DFT results

Crystal, Symmetry, System, Theory, Result, measured
K5CuSb2, R-3m, "Ag substitutional on Cu, substituted fraction x = 1/4", DFT (r2SCAN), cell length a 5.948 Å; lattice parameter c 28.34 Å; average of the 2 shortest interatomic distances from the doping site 2.654 Å; ΔV_atom/V_atom 1.110 %, -
antiperovskite Sc3InN, Pm-3m, "Sn substituting for In, 1 in 7", DFT (r2SCAN), cell length a 4.453 Å; average of the 12 shortest interatomic distances from the doping site 3.152 Å; ΔV_atom/V_atom -0.120 %, -
ordered PbSe0.4Te0.6, C2/m, -, DFT (r2SCAN), cell length a 7.828 Å; b-axis lattice constant 4.518 Å; lattice parameter c 18.63 Å, -
MgPt5P, P4/mmm, -, DFT (r2SCAN), cell length a 3.909 Å; lattice parameter c 6.961 Å, -
Ca2ZrPbO6, R3, -, hybrid DFT (HSE06), cell length a 5.685 Å; lattice parameter c 14.53 Å, -
Ga6PSb5, Pm, "Ge substituting for Ga (site 2 of 6), 1 in 12", DFT (r2SCAN), cell length a 7.359 Å; b-axis lattice constant 4.322 Å; lattice parameter c 10.36 Å; average of the 4 shortest interatomic distances from the doping site 2.639 Å; ΔV_atom/V_atom 0.684 %, -
SrCu2Se2, P-3m1, -, DFT (r2SCAN), cell length a 4.161 Å; lattice parameter c 7.018 Å, -
T′-La2CuO4, I4/mmm, -, DFT (PBEsol), cell length a 3.961 Å; lattice parameter c 12.49 Å; density ρ 6.868 g cm⁻³; mean nearest-neighbour distance 2.193 Å; mean bond length at the La site for 4-fold coordination 2.353 Å, "a = 3.778, c = 13.093 Å (tetragonal K2NiF4 type); La2CuO4 (Cmce): density = 7.03 g/cm³ (single crystal, annealed in N2)"
TiCuAl6, P4/mmm, -, DFT (r2SCAN), cell length a 3.899 Å; lattice parameter c 7.954 Å, -
BiAlO3, P4mm, "Ti substitutional on Al, substituted fraction x = 1/8", DFT (r2SCAN), cell length a 3.650 Å; lattice parameter c 4.518 Å; average of the 5 shortest interatomic distances from the doping site 1.956 Å; ΔV_atom/V_atom 1.925 %, -
BaCrO4, Cmcm, -, hybrid DFT (HSE06), cell length a 7.834 Å; b-axis lattice constant 6.920 Å; lattice parameter c 7.991 Å; density ρ 3.884 g cm⁻³; mean nearest-neighbour distance 1.810 Å; shortest interatomic distance 1.630 Å, "BaCrO4 (orthorhombic, Pnma): density = 4.5 g/cm³ (298 K)"
SrZrGeO5, C2/c, "Ta substitutional on Zr, substituted fraction x = 1/4", DFT (r2SCAN), cell length a 6.978 Å; b-axis lattice constant 9.369 Å; lattice parameter c 7.520 Å; average of the 6 shortest interatomic distances from the doping site 2.023 Å; ΔV_atom/V_atom -0.556 %, -
Ba6Mg5Ag, Cmmm, -, DFT (r2SCAN), cell length a 6.122 Å; b-axis lattice constant 18.47 Å; lattice parameter c 8.594 Å; density ρ 3.599 g cm⁻³; mean nearest-neighbour distance 3.663 Å; shortest interatomic distance 3.616 Å, -
Li2MgSi, F-43m, -, DFT (r2SCAN), cell length a 6.361 Å, -
CuAsTe3, Cmc21, -, DFT (r2SCAN), cell length a 4.259 Å; b-axis lattice constant 18.91 Å; lattice parameter c 7.049 Å; density ρ 6.097 g cm⁻³; mean nearest-neighbour distance 2.655 Å; shortest interatomic distance 2.553 Å, -
Zr4InN, P2/m, -, DFT (r2SCAN), cell length a 5.484 Å; b-axis lattice constant 3.276 Å; lattice parameter c 13.23 Å, -
V2WSi2, P4/mbm, "Ge substituting for Si, 1 in 12", DFT (r2SCAN), cell length a 6.456 Å; lattice parameter c 3.226 Å; average of the 9 shortest interatomic distances from the doping site 2.529 Å; ΔV_atom/V_atom 0.595 %, -
CsCaHF2, P4/mmm, "Rb substitutional on Cs, substituted fraction x = 1/8", DFT (r2SCAN), cell length a 4.516 Å; lattice parameter c 4.548 Å; average of the 12 shortest interatomic distances from the doping site 3.165 Å; ΔV_atom/V_atom -0.604 %, -
Co2AgS4, I41/amd, "Pb substituting for Ag, 1 in 4", DFT (PBEsol), cell length a 6.850 Å; lattice parameter c 9.706 Å; average of the 4 shortest interatomic distances from the doping site 2.540 Å; ΔV_atom/V_atom 3.183 %, -
Hf5Si3, P6_3/mcm, "Sb substitutional on Hf (15-fold site), substituted fraction x = 1/20", DFT (r2SCAN), cell length a 7.864 Å; lattice parameter c 5.513 Å; average of the 15 shortest interatomic distances from the doping site 3.236 Å; ΔV_atom/V_atom 0.651 %, -
La3Pt2CuIn3, P31m, "Sr substituting for La, 1 in 9", DFT (PBEsol), cell length a 7.675 Å; lattice parameter c 4.058 Å; average of the 11 shortest interatomic distances from the doping site 3.287 Å; ΔV_atom/V_atom 0.265 %, -
thortveitite-type In2Ge2O7, -, "Ta substitutional on In, doped with 25% tantalum", DFT (r2SCAN), cell length a 7.103 Å; lattice parameter c 4.874 Å; average of the 6 shortest interatomic distances from the doping site 2.005 Å; ΔV_atom/V_atom 4.111 %, -
Sc4C3, I-43d, -, DFT (r2SCAN), cell length a 7.205 Å, a = 7.207 Å
La2Cu2Ga, P4/mbm, -, DFT (r2SCAN), cell length a 7.605 Å; lattice parameter c 3.964 Å, -
wurtz-stannite Cu2CdSiS4, -, "Ge substitutional on S (site 3 of 3), doped with 12.5% germanium", hybrid DFT (HSE06), cell length a 7.893 Å; b-axis lattice constant 6.472 Å; lattice parameter c 6.258 Å; average of the 4 shortest interatomic distances from the doping site 2.502 Å; ΔV_atom/V_atom 2.294 %, -
RuO2, Pa-3, "Sr substitutional on Ru, substituted fraction x = 1/8", DFT (r2SCAN), cell length a 4.950 Å; average of the 6 shortest interatomic distances from the doping site 2.356 Å; ΔV_atom/V_atom 7.027 %, -
MgCd2Se3, C2/m, "Ga substitutional on Cd (site 1 of 3), substituted fraction x = 1/12", DFT (r2SCAN), cell length a 13.17 Å; b-axis lattice constant 3.967 Å; lattice parameter c 11.21 Å; average of the 6 shortest interatomic distances from the doping site 2.725 Å; ΔV_atom/V_atom -0.636 %, -
InAlSb2, P-4m2, -, DFT (r2SCAN), cell length a 4.498 Å; lattice parameter c 12.73 Å, -
Ba2Ag4InSn3, C222, "Al substitutional on Sn (5-fold site), substituted fraction x = 1/9", DFT (r2SCAN), cell length a 6.819 Å; b-axis lattice constant 6.815 Å; lattice parameter c 11.43 Å; average of the 5 shortest interatomic distances from the doping site 2.632 Å; ΔV_atom/V_atom -0.984 %, -
β-TeO3, -, "Se substitutional on O, substituted fraction x = 1/24", DFT (r2SCAN), cell length a 5.027 Å; lattice parameter c 13.26 Å; average of the 2 shortest interatomic distances from the doping site 2.404 Å; ΔV_atom/V_atom 5.307 %, -
YbCu2, P6_3/mmc, "Pd substitutional on Cu (site 1 of 2), substituted fraction x = 1/24", DFT (r2SCAN), cell length a 5.160 Å; lattice parameter c 8.507 Å; average of the 6 shortest interatomic distances from the doping site 2.643 Å; ΔV_atom/V_atom 0.495 %, -
Ta2Nb2Mn, I4/mmm, -, DFT (r2SCAN), cell length a 3.168 Å; lattice parameter c 16.37 Å, -